Computed values

According to r2SCAN meta-GGA, Bi1 Cu1 Te2 (P3m1) has a K0 of 52 GPa.
At the r2SCAN+rVV10 level, MgCdP4 (Pc) shows a D_calc of 3.14 g/cc, an energy above the convex hull of competing phases of 38 meV/atom and an atomisation energy per atom of 3.21 eV per atom.
According to r2SCAN meta-GGA, O2 Si1 (R32) has an average volume per atom of 15.8 A^3/atom. Experimentally, O2 Si1 (P3221) has a volume of 12.56 Å³/atom (diffraction).
According to r2SCAN+rVV10, Pb1 S8 Sr1 Ti2 Tl4 (P2) has a modulus of elasticity in shear of 10 GPa and a modulus of elasticity of 26 GPa.
According to HSE06 hybrid DFT, NaZr2N3 (P-3m1) has a computed electronic band gap of 2.87 eV.
At the r2SCAN meta-GGA level, YAgO2 (R-3m) shows an energy above the convex hull of competing phases of -6 meV/atom.
According to r2SCAN+rVV10, Sc2 Se3 Zr1 (P-3m1) has a D_calc of 5.72 g/cc, an energy above the convex hull of competing phases of 147 meV/atom, an atomisation energy per atom of 5.36 eV per atom and a N(EF) of 0.65 per eV per atom.
At the r2SCAN meta-GGA level, Ni1 Si1 Zn1 (P4/nmm) shows a formation energy per atom of -0.24 eV per atom.
According to HSE06 hybrid DFT, zinc-blende BP (F-43m) (remark: without LO-TO splitting) has a highest-frequency Γ mode without LO–TO splitting of 843 1/cm. As measured, it has a highest zone-centre phonon of 794 cm⁻¹ (zinc blende, 300 K, Raman scattering).
According to r2SCAN+rVV10, Ba1 O6 V2 (Pbam) has a D_calc of 4.82 g/cc, an energy above the convex hull of competing phases of 54 meV/atom and an atomisation energy per atom of 6.04 eV per atom.
At the DFT (PBEsol) level, a (110)-oriented surface of Al1 Ca1 Li1 Mg1 S4 (Pc) shows a surface energy per unit area of 0.56 J m-2.
At the HSE06 hybrid DFT level, Nb1 O7 Sb3 (P-1) shows a computed electronic band gap of 3.14 eV.
According to vdW-DF-cx, RhTe2 (C2/m) has a D_calc of 8.42 g/cc, an energy above the convex hull of competing phases of -36 meV/atom and a N(EF) of 0.20 per eV per atom. Experimentally, RhTe2 (pyrite, Pa-3) has a density of 8.84 g/cm³ (polycrystal).
At the r2SCAN meta-GGA level, Ge1 Re1 Ti1 (P-62m) shows a K0 of 222 GPa.
At the strained cells' levels (r2SCAN, without spin-orbit coupling) level, Nb2Co2InBi (I-42d) (temperature: 900, bands: hse06, carriers: electrons, doping: 19) shows a CBM deformation potential E_def of 0.2 eV.
According to r2SCAN meta-GGA, Ca1 Co2 Ru4 Sb7 Ta3 Ti1 V2 (R3m) has a maximum directional lattice thermal conductivity at room temperature from the Boltzmann transport equation with r2SCAN of 8.87 W m-1 K-1.